Simulation summary

(110) ReSTe surface (F4̄3m, cubic), film thickness 8.8 Å by PBEsol -> calculated E_g 0.00 eV
(112̄0) Fe₂VN₃ surface (P3m1, trigonal), film thickness 4.5 Å by PBEsol (remark: doubtful) -> average DOS within approximately ±0.2 eV of the Fermi level 0.618 states/eV per atom, spin polarisation in the vicinity of the Fermi level -20.80 %, maximum spin magnetic moment on a single atom 1.201 Bohr magnetons
BaHgO2 (R-3m), (11-20) surface, 8.4 Å film by PBE -> surface energy 0.34 J m-2
Ta₂AsP (Imm2, orthorhombic) by LDA -> average DOS within approximately ±0.2 eV of the Fermi level 0.137 states/eV per atom
(101̄0) ScCuSi surface (P6̄2m, hexagonal), film thickness 5.5 Å by PBEsol -> vacuum work function 3.35 eV
In2GaN3 (P3m1) by r²SCAN -> lattice parameter along the a axis 3.415 Å, c 8.422 Å
LaYAl₂O₆ (R32, rhombohedral) by PBEsol -> lattice parameter along the a axis 5.321 Å, c 12.88 Å
Li₄ZnCd₃P₄ (P4̄3m, cubic) by PBE -> E_f -0.49 eV per atom
TiVO₄ (Cmmm, orthorhombic) by LDA (remark: doubtful: the average over energy may be far from the value at the Fermi level itself, and can even change the other way) -> average DOS within approximately ±0.4 eV of the Fermi level 0.448 states/eV per atom, spin polarisation in the vicinity of the Fermi level 79.19 %
InGaSeTe (Cm, monoclinic), two-dimensional crystal, thickness 1 layer by optB88-vdW (remark: doubtful) -> EA 4.60 eV
BeZn2S2Te (Imm2), (010) surface, 7.8 Å film by PBE+D3(BJ) (remark: doubtful: it includes the strain energy of another functional's geometry) -> surface energy 0.63 J m-2
GaAlN₂ (Cm, monoclinic), neutral gallium vacancy (V_Ga) (site 1 of 3), 36 atoms per supercell, pure elements as reference by PBEsol -> E_f 7.69 eV
Ta₂Si (I4/mcm, tetragonal) by PBE (remark: doubtful: it includes the strain energy of another functional's geometry) -> E_f -0.55 eV per atom [measured: formation enthalpy -30.7 kcal/mol (298 K)]
hcp Cu (P6₃/mmc, hexagonal), neutral hydrogen at an interstitial site (Hᵢ), 36 atoms per supercell, pure elements as reference by PET-MAD-S 1.6 (machine-learned potential) -> E_f 0.39 eV
TiCrCl₆, two-dimensional crystal by LDA -> magnetization M 0.50 μB per atom
NiCu₄, slab model of the (001) surface, thickness ≈ 11 Å, indexed as {311} in the underlying cubic cell by BLYP -> vacuum work function 4.05 eV
(101̄0) wurtzite AlP surface (P6₃mc, hexagonal), film thickness 13.5 Å by HSE06 (remark: doubtful: the step to a band edge, which was taken from another method's bands, may not hold here) -> calculated E_g 2.50 eV [measured: bulk AlP (phase not stated): band gap 2.5 eV (at 0 or 4 K)]
BiSbSTe2 (R3m), sheet, 2 layers by PET-OMat-S+D3(BJ) (machine-learned potential) -> energy of cleavage 0.42 J m-2
CaMgS₂ (R3̄m, rhombohedral), copper-for-magnesium substitution (Cu_Mg), 1-in-7 replacement by PBEsol -> lattice parameter along the a axis 3.818 Å, c 18.60 Å, average distance from the impurity site to the 6 nearest atoms 2.574 Å, relative variation of the volume per atom -1.115 %
Pt₃PdSi₄ (Pm, monoclinic), nickel-for-platinum substitution (Ni_Pt) (site 2 of 3), 1-in-12 replacement by PBEsol -> average DOS within approximately ±0.4 eV of the Fermi level 0.266 states/eV per atom
MoSTe, neutral sulfur vacancy (V_S) in a sheet, +1% in-plane biaxial strain, 36-atom supercell by PBE -> thickness t measured between outermost atomic centres 3.379 Å, mean radial shift ⟨Δr⟩ of the defect's first neighbours (negative if inward) 0.037 Å, maximum host-atom displacement Δr_max 0.072 Å
(110) LiSi₂N₃ surface (Cmc2₁, orthorhombic), film thickness 9.2 Å by r²SCAN -> mean nearest-neighbour distance 1.736 Å, slab thickness between the outermost nuclei 7.828 Å, minimum distance between any two atoms 1.633 Å
hcp Rh (P6₃/mmc, hexagonal) by MACE-MPA-0 (machine-learned potential) -> volume per atom 14.1 Å^3/atom [measured: Rh (Fm-3m): volume 13.75 Å³/atom (diffraction)]
SnSiGe2 (I-42d), (110) surface, 8.4 Å film, hydrogen-capped by r²SCAN -> slab thickness between the outermost non-H nuclei 6.361 Å, shortest distance between non-H atoms 2.375 Å